K2U3O8(TeO3)2 (P-1): theory against experiment

Volume: calculated: r2SCAN 17.08 Å³/atom | lab: 16.63 Å³/atom (diffraction)